Compound, Symmetry, Case, Method, Remark, Result, experiment
LiMgAuSn, F-43m, -, r2SCAN, -, "near-Fermi-level density of states (DOS, window half-width ≈ 0.2 eV) 0.145 states/eV per atom", -
Al2O6SrZr, No. 123, at 2 GPa, r2SCAN, -, ΔV/V_0 -0.915 %, -
Ti, No. 229, -, WC, -, "near-Fermi-level density of states (DOS, window half-width ≈ 0.2 eV) 2.171 states/eV per atom; mean Fermi velocity ⟨v_F⟩ 3.079 10⁵ m/s", -
GeIn6N8Zn, No. 156, +3.38% shear strain between [1-100] and [0001], mBJ, -, calculated E_g^dir 0.506 eV, -
K3NaCu4Mo4N8, I-4m2, at 6 GPa, PBE, doubtful, lattice constant a 7.179 Å; first-shell N bond distance (max.) 2.106 Å, -
Ga3AlP2As2, Amm2, -1.2% uniaxial strain along [010], PBE, -, E(ε) − E(0) 1.302 meV per atom; uniaxial stress σ (positive in tension) -1.440 GPa, -
t-Bi2Pt, -, -, PBE, -, lattice constant a 6.685 Å; lattice parameter c 6.300 Å; crystallographic density D_x 12.53 g/cc; average distance from each atom to its closest neighbor 2.813 Å, "a = 6.571, c = 6.171 Å (trigonal layered, noncentrosymmetric P31m, single crystal, single-crystal X-ray diffraction); Bi2Pt (pyrite, Pa-3): density = 13.526 g/cm³ (298 K)"
Hf2N2O, No. 164, -, LDA, -, calculated E_g 1.71 eV, -